Experimentally, unstrained WB (I41/amd) has a volume of 10.27 Å³/atom (diffraction). GGA-PBEsol gives MoB-type WB ([001] axis strained uniaxially by -3%) a V/N of 10.1 A^3/atom.

PET-MAD-S 1.6 (machine-learned potential) gives Ag2HgGe (F-43m) a second-order elastic constant C11 of 56.09 GPa, a second-order elastic constant C12 of 81.61 GPa and a second-order elastic constant C44 of 7.90 GPa.

GGA-PBEsol predicts that LaCuS2 (P21/c) (+2% uniaxial strain along [010]) has a m_e* of 0.45 m0.

PET-MAD-S 1.6 (machine-learned potential) predicts that hexagonal HfNbCN (P-6m2) has a lowest ω_opt(Γ) (< 0 if imaginary) of 171.0 cm⁻¹.

DFT-LDA gives rhombohedral ordered In0.4Ga0.6As (R3m) (remark: doubtful: it includes the strain energy of another functional's geometry) a heat of formation of -0.26 eV/atom.

PET-OMAD-S (machine-learned potential) gives CuPt-ordered InGaAs2 (R3m) (+1% biaxial strain in the (0001) plane, other dimensions held) (remark: without LO-TO splitting) a highest Γ-point phonon frequency of 236 cm⁻¹.

PET-MAD-S 1.6 (machine-learned potential) gives orthorhombic intermetallic MgAl2 (Cmcm) a V/N of 17.8 A^3/atom.

r²SCAN gives monoclinic ordered Ta0.2Nb0.8C (C2/m) a density of states within about 0.2 eV of the Fermi energy of 0.335 states/eV per atom.

rev-vdW-DF2 gives rhombohedral PbRuN2 (lead ruthenium nitride) (R3m) a heat of formation of 0.53 eV/atom.

PET-MAD-S 1.6 (machine-learned potential) predicts that rhombohedral ordered ZrS1.75Se0.25 (R3m) has a B_0 of 43 GPa.

PW91 predicts that hexagonal Hf2Co12P7 (hafnium cobalt phosphide) (P-6) (spin polarization neglected) (remark: doubtful) has a density of states within about 0.4 eV of the Fermi energy of 0.834 states/eV per atom.

GGA-PBE predicts that Al4SbAs3 (P-43m) (-3% uniaxial strain along [001]) has a V/N of 24.9 A^3/atom.

PBE+D3(BJ) gives trigonal WHfS3Te (P3m1) a V/N of 20.9 A^3/atom.

MACE-MPA-0 (machine-learned potential) predicts that mohite (Cu2SnS3) (uniaxial strain ∥ [010]: -2.4%, transverse dimensions constant) has a strain energy of 3.786 meV per atom and a tension-positive uniaxial stress of -2.495 GPa.

Experiment gives Ta (Im-3m) a volume of 18.06 Å³/atom (diffraction). r²SCAN predicts that Ta (Im-3m) has a V/N of 18.1 A^3/atom.

GGA-PBEsol gives cubic intermetallic ZrNb2 (Fd-3m) a density of states within about 0.2 eV of the Fermi energy of 1.784 states/eV per atom, a G_VRH of 29.99 GPa, a VRH-averaged elastic modulus E of 84.33 GPa, a second-order elastic constant C11 of 185.1 GPa, a second-order elastic constant C12 of 132.0 GPa and a second-order elastic constant C44 of 32.55 GPa.